compound	symmetry	lab value	theory	highest magnetic moment on any atom [Bohr magnetons]	spontaneous magnetization [T]	FM stabilisation energy against the most favourable competing order [meV per magnetic atom]
MgV2O4 (magnesium vanadium oxide)	P21/c, No. 14	MgV2O4 (tetragonally distorted spinel, I-4m2): ordered moment 0.47 μB (for V, neutron diffraction)	PBE+U	1.48	0.00	-5